orthorhombic Li3AlF6 (lithium hexafluoroaluminate) (Pna21); DFT (r2SCAN); volume per atom: 9.4 Å3/atom
MgZnSi (F-43m); hybrid DFT (HSE06); volume per atom: 18.9 Å3/atom
Cs2UO4 (I4/mmm); r²SCAN+rVV10; volume per atom: 20.2 Å3/atom
YSeF (Pmmn); r²SCAN+D4; volume per atom: 24.1 Å3/atom [experimental value: YSeF (Pnma): volume = 21.28 Å³/atom (diffraction)]
tetragonal Cs2KO(NO2) (I4cm); r²SCAN+rVV10; volume per atom: 23.3 Å3/atom
K4PtTe2 (R-3m); r²SCAN+rVV10; volume per atom: 38.2 Å3/atom
rhombohedral Li2BeSbH (R3m); hybrid DFT (HSE06); volume per atom: 15.3 Å3/atom
3R-molybdenum diselenide; r²SCAN+D4; volume per atom: 21.0 Å3/atom
Sn2OBrF (C2/m); rev-vdW-DF2; volume per atom: 24.1 Å3/atom
rhombohedral NaTlO (R-3m); r²SCAN+rVV10; volume per atom: 18.3 Å3/atom
NaDyPb2 (Fm-3m); DFT (r2SCAN); volume per atom: 27.8 Å3/atom
orthorhombic HF (hydrogen fluoride) (Cmc21); DFT (r2SCAN); volume per atom: 8.6 Å3/atom